PBEsol gives CSiO4 in Cmmm (remark: doubtful) a cell parameter along the b axis of 6.167 angstrom. LDA predicts that SnCoFeMn in F-43m (uniaxially strained by -2.25% along [110]) has a magnetization M of 1.03 μ_B/atom. As measured, unstrained SnCoFeMn (F-43m) has a saturation moment per atom of 1.025 μB (5 K, SQUID-VSM magnetometry). PBE gives RhTe2 in Pnnm (uniaxially strained by +1% along [010]) a volume per atom of 25.2 A^3/atom. In the lab, unstrained RhTe2 (Pa-3) shows a volume of 22.27 Å³/atom (diffraction). r2SCAN gives BaCaTi2O6 in P4/mmm (at 4 GPa) a volume per atom of 11.9 A^3/atom. vdW-DF-C09 predicts that ZnMgO2 in Ima2 (uniaxially strained by +0.75% along [010]) has an effective mass of electrons of 0.25 m_e. PBE predicts that Hf2ZrTiSe8 in P-42m (remark: doubtful: the gap is so narrow that the bands may be inverted) has a hole effective mass mh* harmonically averaged over directions of 0.165 m_e. PBE predicts that CsRb3Cl3I in Pm-3m (uniaxially strained by +2% along [110]) has a volume per atom of 43.9 A^3/atom. Tersoff (force field) gives Ge3Si in P-6m2 (-1% uniaxial strain along [0001]) a volume per atom of 21.8 A^3/atom.